Fe5Co2Ni (space group R3m) by PET-OMat-S (machine-learned potential) (remark: without LO-TO splitting) => highest optical phonon frequency at Γ 271 1/cm
NpOs₂ (space group Fd3̄m) by r²SCAN => density of states within about 0.2 eV of the Fermi energy 1.051 states/eV per atom, isotropic shear modulus μ (Hill approximation) 50.30 GPa, Young's modulus (Voigt–Reuss–Hill average) 140.3 GPa, maximum local spin moment 3.250 μ_B, Hill-averaged Poisson ratio 0.395, speed of sound (longitudinal, polycrystalline) 3.886 km/s; vs expt.: ordered moment = 0.4 μB (polycrystal, for Np, Mössbauer hyperfine field)
In₂GaAlN₄ (space group Imm2), ε_biax = +2% in the (001) plane, all other strains zero by PBEsol+D3 => CBM effective mass 0.11 m_e
ZrNbPd₁₂Sb₂ (space group I4/mmm), -0.8% uniaxial strain parallel to [100] by r²SCAN => density of states within about 0.4 eV of the Fermi energy 0.464 states/eV per atom, E_strained − E_unstrained 0.372 meV/atom, longitudinal stress in uniaxial tension (+) or compression (−) -0.908 GPa
Cs₃RbRhO₄ (space group Cm), [010], [100] shear strain component = +5.4% by r²SCAN => total magnetic moment per atom 0.3 μ_B/atom
C8H5NiS5 (space group P21), at 3 GPa by r2SCAN+D3(BJ) => total magnetic moment per atom 0.1 μ_B/atom
Sr2SnH8 (space group C2/m) by HSE06 (remark: doubtful: it includes the strain energy of another functional's geometry) => ΔE_f -0.1 eV atom⁻¹
Ni₃Pd₃InSn (space group Pm), ε_biax = +2% in the (010) plane, all other strains zero by r²SCAN => mean NN distance 2.670 angstrom, minimum first-shell distance around In 2.711 angstrom, d_max from In to its first coordination shell 2.918 angstrom